r²SCAN gives Ni₂Fe₄K₃As₆ in #12 a maximum local magnetic moment of 2.73 Bohr magnetons, a net magnetization of 0.00 T, a magnitude of the spin polarisation of the Fermi-level density of states of 0.0 % and a magnetic energy difference ΔE = E_other − EFM (lowest-energy other order) of -199 meV per magnetic atom.

a learned potential, on a structure that the potential relaxed and DFT didn't gives Na₂Ge₃As₂O₁₂ in #148 a V_MLIP (MLIP-relaxed geometry, not DFT-relaxed) of 9.97 Å³/atom, a MLIP formation energy (MLIP-relaxed structure, no DFT relaxation) of -1.801 eV/atom and an energy relative to competing phases from a machine-learning potential, on a geometry optimized with the potential but not with DFT of 77 meV atom⁻¹.

HSEsol predicts that AcTlTe₂ in #166 has a calculated smallest direct gap of 2.17 eV and a mass density of 7.30 g cm⁻³.

PBE predicts that elpasolite K2NaRhF6 in Fm-3m has a ΔEf of -2.38 eV/atom.

r²SCAN gives K2NiF4-type CoLaSrO₄ in #107 a magnetic moment of 0.00 Bohr magnetons per atom.

r2SCAN+U gives manganese ferrite (MnFe₂O₄) in #82 a mass density of 3.93 g cm⁻³ and an energy above the lowest-energy combination of other phases of 150 meV atom⁻¹. In experiments on MnFe2O4 (jacobsite, spinel, Fd-3m), the density is 4.99 g/cm³ (298 K, X-ray diffraction).

r2SCAN+U predicts that manganese(II) oxide (MnO) in #61 has a maximum local magnetic moment of 3.99 Bohr magnetons, a net magnetization of 0.00 T and a magnetic energy difference ΔE = E_other − EFM (lowest-energy other order) of -127.8 meV per magnetic atom. As measured, MnO (rhombohedrally distorted rocksalt, antiferromagnetic, Fm-3m) has an ordered moment of 4.55 μB (for Mn, 7.7 K, neutron powder diffraction).

HSE06 predicts that Mg₃Rb₂SiAs₄ in #21 has a calculated Eg of 1.68 eV.

HSE06 gives ErCl3 in Pnma (remark: 4f levels left out) a calculated smallest direct gap of 5.54 eV.

PBE gives CuNa₂As in #63 a magnetic moment of 0.00 Bohr magnetons per atom.

r²SCAN predicts that green phase Y211 has a current spin polarization along the optimal direction of 0.0 %, a maximum altermagnetic spin splitting of 0.00 eV, an average altermagnetic spin splitting of 0.000 eV and a stabilization energy of the best altermagnetic state over the best non-altermagnetic state of -2.9 meV per magnetic atom.

r2SCAN+rVV10 predicts that SbAs₇ in #160 has a magnetic moment of 0.00 Bohr magnetons per atom.

r2SCAN+rVV10 gives Th₂CuTe₆ in #6 a magnetic moment of 0.00 Bohr magnetons per atom.

r2SCAN+D4 predicts that NbTeSe in #12 has a mass density of 6.72 g cm⁻³, an energy above the lowest-energy combination of other phases of 11 meV atom⁻¹ and a Fermi-level density of states of 0.63 per eV per atom.

r2SCAN+D4 gives MoSi₂N₄ in #194 a ΔEf of -1.17 eV/atom.

r2SCAN+rVV10 gives Ni5V2O9F3 in P1 (remark: the magnetic order is undecided) a maximum local magnetic moment of 1.69 Bohr magnetons, a net magnetization of 0.17 T and a magnetic energy difference ΔE = E_other − EFM (lowest-energy other order) of -39 meV per magnetic atom.

r²SCAN gives Rh₅NiZr₂B in #107 a magnetic moment of 0.06 Bohr magnetons per atom.

PBEsol predicts that Ba₂NaNCl₂ in #164 has a magnetic moment of 0.00 Bohr magnetons per atom.

HSE06 predicts that NbAg₂KS₄ in #28 has a calculated smallest direct gap of 2.58 eV.

r²SCAN gives VSb2 in I4/mcm a volume of 21.4 Å³/atom. Experiment gives it a volume of 20.18 Å³/atom (293 K, diffraction).

r²SCAN predicts that FeWO4Cl in P4/nmm has a magnetic moment of 0.00 Bohr magnetons per atom.

r²SCAN predicts that VTiN₂ in #123 has a magnetic moment of 0.00 Bohr magnetons per atom.

r2SCAN+U+rVV10 gives KNiCl3 in I4/mcm a ΔEf of -1.50 eV/atom.

PBE gives Cs2AuBi in Cmcm a ΔEf of -0.45 eV/atom.